Calculated properties

trigonal TiHf2N3 (space group P-3m1) (+1.5% biaxial strain in the (0001) plane) was studied in PET-OMAD-S (machine-learned potential), where its volume equals 10.9 Å³/atom.
monoclinic Au2Rb2I5Cl (space group Cm) (-2% biaxial strain in the (100) plane) was studied in HSE06@PBE, where its theoretical smallest direct gap equals 0.895 eV.
Within PW91, TaW4Nb3 (space group Cmmm) is found to have a theoretical band gap of 0.00 eV.
Within DFT-PBEsol, Mg3ZnO4 (space group R-3m) (-0.5% uniaxial strain along [0001]) is found to have a volume of 9.5 Å³/atom.
When RuMnAs (P-62m) at ambient pressure is measured, the volume is 14.76 Å³/atom (diffraction). hexagonal RuMnAs (space group P-62m) (at 1.5 GPa) was studied in SevenNet-0 (machine-learned potential), where its volume equals 14.7 Å³/atom.
Within DFT-HSE06, Cd3SnS2Te2 (space group P4/mmm) is found to have a theoretical band gap of 0.00 eV.
Within SevenNet-0 (machine-learned potential), trigonal AlBNP (space group P3m1) is found to have a volume of 11.6 Å³/atom.
Within DFT-PBE, monoclinic Li2O3 (space group C2/m) is found to have a density of states within about 0.2 eV of the Fermi level of 0.618 states/eV per atom.
orthorhombic AlInCdO4 (space group Imma) (+2.4% biaxial strain in the (001) plane) was studied in DFT-PBE, where its hole mass (harmonic mean over directions) equals 1.356 m_e, its energy relative to the unstrained cell equals 6.407 meV/atom and its mean in-plane stress, positive in tension equals 3.484 GPa.
orthorhombic SnWS4 (space group Imma) (+0.5% uniaxial strain along [010]) was studied in DFT-PBEsol, where its volume equals 22.4 Å³/atom.
trigonal Zn2CdTe3 (space group P3m1) (-1% uniaxial strain along [1-100]) was studied in PBEsol+D3, where its hole mass (harmonic mean over directions) equals 0.159 m_e.
In experiments on unstrained NiSe (P63/mmc), the volume is 15.51 Å³/atom (diffraction). Within PET-OMat-S (machine-learned potential), tetragonal NiSe (space group P42/mmc) (+1.5% uniaxial strain along [001]) is found to have a volume of 18.8 Å³/atom.
Within DFT (LDA), hexagonal In2PI (space group P-6m2) (at 1 GPa) (remark: doubtful: the gap is so narrow that the bands may be inverted) is found to have an electron effective mass of 1.28 m_e.
Ta4GeC3 (space group P-43m) (+0.5% uniaxial strain along [001]) was studied in PET-OMAD-S (machine-learned potential), where its volume equals 15.9 Å³/atom.
rhombohedral NbHfO4 (space group R-3m) was studied in DFT-PBE, where its density of states within about 0.4 eV of the Fermi level equals 0.246 states/eV per atom.
As measured, unstrained SnZnCu2Se4 (I-4) has a = 5.68, c = 11.36 Å. As measured, unstrained SnZnCu2Se4 (tetragonal, I-4) has a density of 5.689 g/cm³. Within DFT-PBE, kesterite-type SnZnCu2Se4 (-1.5% uniaxial strain along [001]) is found to have a lattice constant a of 5.802 Å, a lattice constant c of 11.35 Å, a density of 5.449 g/cm³, a mean distance to the nearest neighbour of 2.466 Å, a shortest distance from Sn to its first shell of neighbours of 2.618 Å and a longest distance from Sn to its first shell of neighbours of 2.618 Å.
AlInAs2 (space group P-3m1) (at 2 GPa) was studied in optB88-vdW, where its density of states within about 0.2 eV of the Fermi level equals 0.455 states/eV per atom.
InGaN2 (space group P3m1) (at 6 GPa) was studied in DFT-PBEsol, where its change in volume equals -3.537 %.
Within DFT-PBE, Ti3C2Si MAX phase (+1.5% biaxial strain in the (11-20) plane) is found to have a density of states within about 0.4 eV of the Fermi level of 0.327 states/eV per atom, an energy relative to the unstrained cell of 6.500 meV/atom and a mean in-plane stress, positive in tension of 5.732 GPa.
Within PET-OMAD-S (machine-learned potential), trigonal Pb3Si3C4Ge2 (space group P3m1) (at 20 GPa) is found to have a volume of 14.8 Å³/atom.
Within DFT-PBEsol, trigonal Mg2Li (space group P-3m1) (+0.75% uniaxial strain along [11-20]) is found to have a lattice constant a of 3.146 Å, a lattice constant c of 15.13 Å, a density of 1.415 g/cm³, a mean distance to the nearest neighbour of 3.076 Å, a shortest distance from Li to its first shell of neighbours of 3.032 Å and a longest distance from Li to its first shell of neighbours of 3.171 Å.
orthorhombic Nb2HfPb3O9 (space group Cmmm) was studied in DFT-PBEsol, where its volume equals 13.4 Å³/atom.
Within DFT-PBE, Na5LiS6 (space group Amm2) (-2.25% biaxial strain in the (001) plane) is found to have a hole mass (harmonic mean over directions) of 0.947 m_e, an energy relative to the unstrained cell of 3.899 meV/atom and a mean in-plane stress, positive in tension of -1.320 GPa.
Within DFT-HSE06, a sheet of InGaSSe is found to have an electron affinity of 4.30 eV.
Within DFT-PBE, orthorhombic HgMgHF3 (space group Cmcm) is found to have a theoretical band gap of 2.90 eV.
A 2D sheet of ReMoS4 (-0.8% biaxial strain in its plane) was studied in CHGNet 0.3.0 (machine-learned potential), where its lowest optical phonon at the zone centre (negative if imaginary) equals 112.3 cm⁻¹.
Within DFT-PBEsol, AlB2-type Al2Th is found to have an elastic Debye temperature of 347.3 K.
rhombohedral Al3CuAg (space group R3m) was studied in DFT (LDA), where its density of states within about 0.2 eV of the Fermi level equals 0.313 states/eV per atom.
Ta2TiCN2 (space group Cm) was studied in SCAN, where its density of states within about 0.4 eV of the Fermi level equals 0.359 states/eV per atom.
Within SevenNet-l3i5+D3(BJ) (machine-learned potential), HfZr3O8 (space group Immm) is found to have a bulk modulus of 206 GPa.
Within PET-OMat-S (machine-learned potential), tetragonal Ti2AlKO6 (space group P4/mmm) is found to have a volume of 11.5 Å³/atom.
Within TPSS, FeCo3 (space group Pmm2) (+1% biaxial strain in the (001) plane, other dimensions held) is found to have a density of states within about 0.2 eV of the Fermi level of 1.089 states/eV per atom, a mean Fermi velocity of 2.314 10⁵ m/s, a spin polarisation near the Fermi level of -69.90 % and a largest spin moment on one atom of 2.469 μB.